Simulation summary

Calculations on LaAg4In (Cmmm) with PET-OMat-S (machine-learned potential) yield an incompressibility of 66 GPa.
With GW (G0W0 from r2SCAN), we obtain for cubic Rb2InBiBr6 (#225) (keeping the Rb2InBiI6 lattice) an absorption edge at α = 10 μm⁻¹ of 3.625 eV, a reflectivity R(λ = 589 nm) of 10.09 %, a real part of the complex refractive index at 589 nm of 1.931, an extinction coefficient κ (λ = 589 nm) of 0.000, a real part of the complex refractive index at 193 nm of 1.128 and an extinction coefficient κ (λ = 193 nm) of 0.781.
Calculations on a 2D form of ScSb3Se4Te2 (uniaxial strain of +3% in the sheet plane, transverse to the shortest primitive vector, no Poisson relaxation) with HSE06 (remark: doubtful) yield an ionisation energy of 6.0 eV.
As measured, Ta0.20W0.80 (alloy, A2 (bcc), Im-3m) has a Debye temperature of 354 K (calorimetric, low-temperature limit). Calculations on tetragonal TaW4 (#87) with PET-OMat-S (machine-learned potential) yield an elastic stiffness coefficient c44 of 102.8 GPa, a polycrystalline Poisson's ratio ν (Hill average) of 0.319, a polycrystalline longitudinal sound velocity of 4.798 km s⁻¹, a transverse acoustic velocity v_T in polycrystalline form of 2.476 km s⁻¹ and a Debye temperature derived from elastic moduli of 324.1 K.
Calculations on Ta2PdS6 (C2/m) (+0.75% biaxial strain in the (001) plane) with r2SCAN+D3(BJ) yield a maximum distance from Ta to its first-shell neighbors of 2.599 Å and an out-of-plane strain normal to (001) of -0.186 %.
When CdSe (P63mc) is measured, the volume is 28.05 Å³/atom (diffraction). Calculations on cubic cadmium selenide (CdSe) (#217) with r²SCAN yield a volume of 37 Å3/atom.
With SevenNet-l3i5 (machine-learned potential), we obtain for trigonal CdZn5Se4Te2 (#157) a G_H of 18.25 GPa, a VRH Young's modulus of 48.78 GPa, an elastic stiffness coefficient c11 of 74.18 GPa, an elastic stiffness coefficient c12 of 40.56 GPa, an elastic stiffness coefficient c13 of 31.31 GPa and an elastic stiffness coefficient c33 of 94.26 GPa.
With WC, we obtain for tetragonal ZnPbTe2 (#123) a volume of 28 Å3/atom.
Calculations on monoclinic Ca3In2Ge4 (#12) with PET-OMAD-S (machine-learned potential) yield a minimum optical phonon frequency ω_min at the Γ point (imaginary modes negative) of 62.79 cm^-1.
Calculations on FeCo2Rh (I-4m2) with r²SCAN yield a magnetization M of 1.9 μB per atom.
Calculations on rhombohedral In5N2P2Sb (#160) with HSE06 yield a computed band-gap energy of 0.0 eV.
With GGA-PBEsol, we obtain for tetragonal SnSi7 (#115) an elastic stiffness coefficient c33 of 138.4 GPa, an elastic stiffness coefficient c44 of 63.64 GPa, a polycrystalline Poisson's ratio ν (Hill average) of 0.240, an estimated Vickers hardness (empirical correlation) of 8.015 GPa, a polycrystalline longitudinal sound velocity of 7.155 km s⁻¹ and a transverse acoustic velocity v_T in polycrystalline form of 4.186 km s⁻¹.
Calculations on TiSnS2Se2 (C2/m) (-0.8% biaxial strain in the (100) plane) with r2SCAN+rVV10 yield a maximum distance from Ti to its first-shell neighbors of 2.567 Å and an out-of-plane strain normal to (100) of 1.130 %.
Measurements on unstrained CrCoPt2 (P4/mmm) find a volume of 13.66 Å³/atom (diffraction). Calculations on tetragonal CrCoPt2 (#123) (+4.5% biaxial strain parallel to (001)) with MACE-MPA-0 (machine-learned potential) yield a volume of 15 Å3/atom.
With LDA, we obtain for trigonal Co2AuCu2In (#156) (at 8 gigapascals) a density of electronic states g(E) within roughly 0.2 eV on either side of the Fermi level of 1.080 states/eV per atom, a degree of spin polarisation around E_F of -54.38 % and a maximum site-projected spin moment of 0.885 Bohr magnetons.
Calculations on trigonal ZrSeTe (#156) with vdW-DF-C09 yield a density of electronic states g(E) within roughly 0.4 eV on either side of the Fermi level of 0.237 states/eV per atom.
With optB88-vdW, we obtain for monoclinic Ta2Ru (#12) (uniaxial strain ∥ [100]: -2.4%) a density of electronic states g(E) within roughly 0.2 eV on either side of the Fermi level of 0.717 states/eV per atom.
With PET-OMat-S (machine-learned potential), we obtain for tetragonal Fe2PtAl3 (#123) a volume of 13 Å3/atom.
Measurements on C10H5FN2 (P-1) at ambient pressure find a volume of 11.77 Å³/atom (293 K, diffraction). With rVV10, we obtain for triclinic C10H5FN2 (#2) (at 1.5 gigapascals) a volume of 10 Å3/atom.
With GFN1-xTB (tight binding), we obtain for monoclinic CoPtNi2Si4 (#6) (remark: doubtful: it relaxed to a cell whose proportions differ from the given one's by over 8%) an incompressibility of 119 GPa.
Calculations on trigonal Hf2Sn3Te10 (#164) (+2% biaxial strain parallel to (0001)) with rev-vdW-DF2 yield a computed band-gap energy of 0.0 eV.
With r²SCAN, we obtain for PtPdSi2 (P21/m) an E_form of -0.6 eV per atom.
Calculations on tetragonal CaIn2Sb (#123) with GGA-PBEsol yield a minimum optical phonon frequency ω_min at the Γ point (imaginary modes negative) of -44.09 cm^-1.
Calculations on trigonal W2CrRuN4 (#156) with r²SCAN yield a density of electronic states g(E) within roughly 0.2 eV on either side of the Fermi level of 0.583 states/eV per atom.
Calculations on trigonal La3TiAl2O9 (#164) (at 6 gigapascals) with r²SCAN yield an a of 5.366 Å, a c-axis length of 6.625 Å, a crystallographic density D_x of 6.660 g/cm³, a mean nearest-neighbor separation of 2.036 Å, a minimum first-shell coordination distance d_min of O of 1.861 Å and a maximum distance from O to its first-shell neighbors of 1.968 Å.
Calculations on rhombohedral MgAl2HfO6 (#146) with HSE06 yield a computed direct gap E_g,dir of 7.079 eV.
With TM, we obtain for hexagonal niobium diboride (NbB2) (#191) (keeping the WB2 lattice) a density of electronic states g(E) within roughly 0.2 eV on either side of the Fermi level of 0.334 states/eV per atom and a Fermi-surface average of v_F of 8.659 10⁵ m/s.
Calculations on orthorhombic MnFe5Pd2 (#47) ((001) in-plane biaxial strain of +2%, no out-of-plane cell relaxation) with GGA-PBEsol yield a magnetization M of 2.2 μB per atom.
Calculations on FrRb2Ag3Sb2 (R-3m) with HSE06 yield a computed direct gap E_g,dir of 1.806 eV.
Calculations on trigonal CsPbInCl6 (#149) (-0.75% biaxial strain parallel to (0001)) with HSE06 yield an a of 7.158 Å, a c-axis length of 7.611 Å, a crystallographic density D_x of 3.283 g/cm³, a mean nearest-neighbor separation of 2.686 Å, a minimum first-shell coordination distance d_min of Cl of 2.536 Å and a maximum distance from Cl to its first-shell neighbors of 2.536 Å.
Measurements on GeO2 (P3121) find a band gap of 6.6 eV (hexagonal, quartz type). With HSE06, we obtain for alpha-quartz GeO2 (P3121) a computed band-gap energy of 5.5 eV.
With GGA-PBEsol, we obtain for tetragonal Na4UO5 (#87) a volume of 13 Å3/atom.